When a neutral Al-on-Fe antisite in FeAl2B2 (P4/mbm) (40-atom cell) is calculated with HSE06, the mean density of states in a window of roughly ±0.4 eV centred on EF is 0.182 states/eV per atom, the DOS spin polarization near EF is -15.72 %, the total spin moment ms of the cell is 7.257 μ_B and the max. atomic spin moment ms is 1.706 μ_B. When S substituting for Se in a sheet of TeSe2 (1 in 24) is calculated with HSE06, the ionization energy is 5.68 eV. We ran HSE06 on ordered OsSi0.5Ge0.5 (P21, no. 4) and found that its absorption edge at α = 10 μm⁻¹ is 1.875 eV, its reflectance at 589 nm is 41.47 %, its refractive index at a wavelength of 589 nm is 4.525, its refractive index at a wavelength of 193 nm is 3.223 and its imaginary part of the refractive index at 193 nm is 1.786. When Pd substituting for Cu (next to 5 Al, 2 Cu and 3 Pt) in Pt2Cu3Al4 (P2/m) (1 in 12) is calculated with r²SCAN, the substitution energy E_sub is -1.13 eV. We ran HSE06 on a 2D sheet of Hf2Sn2PtSe10 (Cm, no. 8) (1L) and found that its computed bandgap energy is 1.51 eV. When IrSb2 (P21/c, no. 14) is calculated with SCAN+rVV10, the computed bandgap energy is 0.49 eV. When IrSb2 (P21/c) is measured, the band gap is 0.98 eV (polycrystal, from high-temperature transport measurements). When Cu2CdGeS4 (I-42m, no. 121) is calculated with LDA, the computed bandgap energy is 0.27 eV. As measured, Cu2CdGeS4 (orthorhombic wurtzite-like, Pmn21) has a band gap of 2.05 eV (quoted from earlier experiment). We ran HSE06+D3(BJ) on ZrPt4S5Se5 (Cm, no. 8) and found that its computed Eg (direct) is 1.370 eV and its hole conductivity effective mass (directional harmonic mean) is 2.224 m0. We ran r2SCAN+SOC on Li on the Mg site (LiMg) in SrMg4Y3 (P4/mmm, no. 123) (site fraction 1/16) and found that its mean density of states in a window of roughly ±0.4 eV centred on EF is 0.939 states/eV per atom. When the (010) surface of PbSn5Te6 (C2/m, no. 12) (20.1 Å slab) is calculated with r²SCAN, the ionization energy is 4.46 eV. We ran MACE-MPA-0 (machine-learned potential) on Co3Cu (P3m1, no. 156) and found that its C44 is 64.73 GPa and its Hill-averaged Poisson ratio is 0.306. We ran HISS+SOC on a sheet of HgPH3 (P21/m) (3 layers) and found that its computed bandgap energy is 2.16 eV. When the (10-10) surface of La3RhPt2Sn3 (P-62m) (13.1 Å film) is calculated with r²SCAN, the mean density of states in a window of roughly ±0.2 eV centred on EF is 0.421 states/eV per atom. When Sr2PrSbO6 (P21/c, no. 14) is calculated with SevenNet-l3i5 (machine-learned potential), the formation enthalpy is -2.60 eV per atom. We ran LDA on the (110) surface of PtGaGe (F-43m, no. 216) (8.4 Å slab) (remark: doubtful: it includes the strain energy of another functional's geometry) and found that its E_surf is 1.30 J/m2. We ran PBEsol on Y4Au4SiGe3 (Cm) and found that its formation enthalpy is -0.91 eV per atom. We ran r2SCAN+rVV10 on the (001) surface of Ni3P (Cmcm) (6.6 Å film) and found that its E_surf is 2.42 J/m2. We ran r²SCAN on B substituting for O in MgZr3O (Pm-3m) (1 in 8) and found that its lattice parameter a is 4.527 Å, its mean distance between the dopant and its 6 nearest neighbours is 2.291 Å and its relative variation of the volume per atom is 1.444 %. When TiNiCo6 (Fm-3m, no. 225) is calculated with EAM (force field), the bulk modulus K is 162 GPa. We ran r²SCAN on neutral Ga on the As site (GaAs) (site 5 of 6) in Ga3Al2BAs6 (P3m1, no. 156) (supercell of 48 atoms) and found that its computed gap between the highest occupied and lowest unoccupied levels is 0.000 eV. We ran TM on HfPd2Au (P4/mmm, no. 123) (remark: doubtful: it includes the strain energy of another functional's geometry) and found that its formation enthalpy is -0.63 eV per atom. When In2S3 (P21/m, no. 11) is calculated with TASK, the computed Eg (direct) is 2.491 eV. In experiments on In2S3 (β, tetragonal, spinel type, I41/amd), the smallest direct gap is 2.03 eV. When the (001) surface of TaRh2 (Pnma, no. 62) (4.1 Å slab) is calculated with HSE06, the mean density of states in a window of roughly ±0.2 eV centred on EF is 0.461 states/eV per atom. When VPdTe4 (Cm, no. 8) is calculated with rVV10, the computed bandgap energy is 0.00 eV.